With DFT-HSE06, we obtain for Ca2Mg3CdNiS7 (R3m) a calculated least direct gap of 3.07 eV, a density of 3.43 g/cm³ and an energy above competing phases of 70 meV/atom.

In the lab, Zn3V2O8 (Cmce) shows a band gap of 2.96 eV (powder, UV-vis absorption edge with integrating sphere). With DFT-HSE06, we obtain for Zn3V2O8 (Cmce) a calculated least direct gap of 4.41 eV.

Calculations on AgAt (F4̄3m) with DFT-HSE06 yield a calculated least direct gap of 1.43 eV.

Calculations on Ta2VN5 (P21/c) with r2SCAN+rVV10 yield a calculated least direct gap of 1.25 eV.

With r2SCAN+rVV10, we obtain for AlAsO₆Zn₂ (Pma2) a calculated least direct gap of 2.49 eV.

With DFT-HSE06, we obtain for SeV (R3̄m) a calculated least direct gap of 2.47 eV.

In experiments on Pb3(PO4)2 (low-temperature monoclinic, C2/c), the density is 7.38 g/cm³ (single crystal, directly measured density). With r2SCANh, we obtain for Pb3(PO4)2 (P3) a calculated least direct gap of 4.67 eV, a density of 6.72 g/cm³ and an energy above competing phases of 11 meV/atom.

Calculations on syngenite K₂Ca(SO₄)₂·H₂O with DFT-HSE06 yield a calculated least direct gap of 7.60 eV.